Simulation summary

ordered Hg0.25Zn0.75Se (Pmn21) by hybrid DFT (HSE06) => computed band gap 1.6 eV
ZnK2S2 (Ibam) by hybrid DFT (HSE06) => computed band gap 3.8 eV; vs experimental value: band gap 3.9 eV (powder, diffuse reflectance)
Mg2OSe (P4/nmm) by hybrid DFT (HSE06) => computed band gap 3.8 eV
Mg7ReO6(O2)5 (P1) by PBE0 => computed band gap 2.0 eV
Ti3VGa2N2 (P3m1) by DFT (r2SCAN) => computed band gap 0.0 eV
LaBiO2I2 (Pmma) by hybrid DFT (HSE06) => computed band gap 3.4 eV
Mo12ZrZn11O48 (C2) by r2SCANh => computed band gap 0.9 eV
K2NiF4-type dicalcium silicate by r2SCAN+U => computed band gap 4.9 eV
LuBi15Nb16O64 (P1) by hybrid DFT (HSE06) => computed band gap 3.8 eV
Ra5Si2N6 (P212121) by G0W0 with spin-orbit coupling => computed band gap 1.8 eV
Sn2MgO3 (Pnma) by DD-RSH-CAM with spin-orbit coupling => computed band gap 1.9 eV
GaEr7Na24Br48 (P-1) by DD-RSH-CAM (remark: 4f levels left out) => computed band gap 5.7 eV
Ga2Mg2SrN4 (P4/m) by hybrid DFT (HSE06) => computed band gap 2.9 eV
ordered As2Se1.5S1.5 (Pmc21) by DD-r2SCANH with spin-orbit coupling => computed band gap 1.1 eV; vs experimental value: As2Se1.5S1.5 (amorphous): optical gap 2.0 eV
Gd3CuO6 (Ia-3) by hybrid DFT (HSE06) => computed band gap 1.5 eV
CdSc2N (Cmcm) by DFT (r2SCAN) => computed band gap 0.0 eV
Ti3CaBa2O9 (P4/mmm) by hybrid DFT (HSE06) => computed band gap 3.3 eV
Al2Cd3Se6 (R3) by hybrid DFT (HSE06) => computed band gap 2.4 eV
BaSrZrSnO6 (F-43m) by PBE0 => computed band gap 6.8 eV
Ga4CaO7 (C2/c) by hybrid DFT (HSE06) => computed band gap 4.5 eV
TiBaN2 (P21/c) by hybrid DFT (HSE06) => computed band gap 2.6 eV
Ga2Te5 (I4/m) by HSEsol => computed band gap 1.4 eV; vs experimental value: Ga2Te5 (I4/m): smallest direct gap 1.36 eV (film, optical absorption corrected for scattering)
InCs2Cl5 (Pnma) by hybrid DFT (HSE06) => computed band gap 4.3 eV
Sb3Se2 (C2/m) by hybrid DFT (HSE06) => computed band gap 0.4 eV
Bi3O2Te3 (I4/mmm) by hybrid DFT (HSE06) => computed band gap 0.2 eV
SnZn3Cd12Se16 (I-43m) by r2SCAN+rVV10 => computed band gap 0.8 eV
Pb3BaO4 (P-62c) by hybrid DFT (HSE06) => computed band gap 2.9 eV
Al5Sb3Te3 (Pmm2) by r2SCANh => computed band gap 1.6 eV
In2Zn5S8 (I-4m2) by DD-RSH-CAM with spin-orbit coupling => computed band gap 3.2 eV; vs experimental value: In2Zn5S8 (hexagonal): band gap 2.84 eV
BiAlO3 (Pcca) by hybrid DFT (HSE06) => computed band gap 3.5 eV
Sc2CsBr6 (C2/m) by hybrid DFT (HSE06) => computed band gap 1.6 eV
Zr5O2 (C2/c) by DFT (PBEsol) => computed band gap 0.0 eV